Calculated properties

LAK gives a 2D sheet of S1 Sb4 Se1 Te4 in Cm (1L) (remark: doubtful: it includes the strain energy of another functional's geometry) a ΔH_f of -0.02 eV per atom.

DFT-LDA gives a film, in (101) orientation, of Al4 Ba1 Pt4 (around 8 Å in thickness, indices relative to the ordered structure's axes, outermost Al exchanged for In) an E_vac − E_F of 4.55 eV.

GGA-PBEsol predicts that Cd1 Mg2 S4 Zn1 in Cm has an electron effective mass of 0.19 m0.

r2SCAN+SOC gives the (10-10) surface of Zr3Rh2PdAl3 in P-62m (12.3 Å film) an E_vac − E_F of 3.88 eV.

GGA-PBEsol gives a neutral Pd-on-Cu antisite (Pd_{Cu}) (next to 1 As, 5 Cu and 8 Pd) in As1 Cu3 Pd4 in I4/mmm (32-atom host supercell) a DOS within ~0.4 eV of E_F of 0.431 states/eV per atom.

GGA-PBEsol predicts that Lu1 Pt1 Sn1 in P-62m has a V/N of 20.4 Å^3/atom.

r2SCAN+SOC gives a neutral Y-on-Al antisite (Y_{Al}) in Al1 Pt1 Y2 in P4/mmm (32 atoms per supercell, pure elements as reference) (remark: doubtful: it includes the strain energy of another functional's geometry) an E_form of 1.64 eV.

GGA-PBEsol gives the (001) surface plane of Ge1 Ir1 Se1 in P2_1 (14.2 Å slab) a γ_surf of 1.10 J/m2.

AM05 gives the (10-10) surface plane of Mg1 S1 Se1 Zn1 in P6_3mc (10.4 Å slab) a VBM depth below vacuum of 5.72 eV.

HSE predicts that the (11-20) surface plane of Ni3 Sn2 Zr2 in R3m (8.7 Å slab) has a DOS within ~0.2 eV of E_F of 0.418 states/eV per atom.

PET-OMat-S (machine-learned potential) predicts that a neutral missing Ag atom (v_{Ag}) (site 2 of 2) in Ag2 Pd1 in Pnma (palladium-rich, 36 atoms/cell) has an E_form of 0.86 eV.

HSE gives Cr substituting for Ta (Cr_{Ta}) in M-type GdTaO4 in C2/c (substitution level 1/4) (remark: doubtful) a computed largest E_g near the Fermi energy of 2.557 eV.

GGA-PBEsol gives a neutral missing Ni atom (v_{Ni}) (13-fold site) in Ni3 Pt1 Si2 in P4mm (24-atom host supercell) a DOS within ~0.4 eV of E_F of 0.272 states/eV per atom.

r²SCAN predicts that Si substituting for As (Si_{As}) in Al1 As2 In4 P3 in Cm (substitution level 1/6) has a lattice parameter a of 7.213 angstrom, a lattice parameter b of 20.87 angstrom, a unit-cell parameter c of 4.148 angstrom, a ⟨d⟩ from the doped site to its 4 NNs of 2.530 angstrom and a relative change in volume per atom of -0.087 %.

DFT-LDA predicts that the (100) surface plane of ordered Hf0.5Ti0.5S2 in P2_1 (11.6 Å slab) has a VBM depth below vacuum of 6.24 eV.

GGA-PBEsol predicts that CaScB4 in P6/mmm has a c33 of 329.1 GPa, a c44 of 127.7 GPa, a ν_VRH of 0.138, a polycrystalline longitudinal sound velocity of 10.51 km s⁻¹, a v_t (polycrystal) of 6.814 km s⁻¹ and an elastic-constant Debye temperature T_D of 1006 K.

GGA-PBEsol predicts that Co3 Cu4 in Imm2 (remark: without LO-TO splitting) has a highest Γ-point phonon frequency of 281 1/cm.

GGA-PBEsol gives O2 Sn2 Ti1 V5 in Amm2 a ΔH_f of -0.85 eV per atom.

HSE gives the (11-20) surface plane of Ag2 Ca1 Se2 in P-3m1 (8.6 Å slab) a computed minimum direct band gap of 1.751 eV.

HSE06+D3(BJ) gives NbOBr3 in P-421m a computed largest E_g near the Fermi energy of 3.001 eV and a computed HOMO-LUMO gap of 3.001 eV.

When bulk LaNbO4 (monoclinic fergusonite, C2/c) is measured, the band gap is 4.35 eV (powder, UV-vis diffuse reflectance). HSE12s predicts that the (101) surface plane of scheelite LaNbO4 (14.6 Å slab) has a computed minimum direct band gap of 5.609 eV.

PET-OMat-S (machine-learned potential) predicts that the (010) surface plane of Al4 As1 Ga1 P4 in Cm (7.8 Å slab) has a γ_surf of 0.81 J/m2.

r²SCAN gives Sb substituting for Bi (Sb_{Bi}) in Bi1 Cs1 O2 in C2/c (substitution level 1/8) a computed largest E_g near the Fermi energy of 2.596 eV and a computed HOMO-LUMO gap of 2.596 eV.

HSE predicts that a neutral Ga-on-Cu antisite (Ga_{Cu}) (4-fold site) in Cu2 Ga2 Y1 in P4/nmm (30-atom host supercell) has a DOS within ~0.4 eV of E_F of 0.347 states/eV per atom.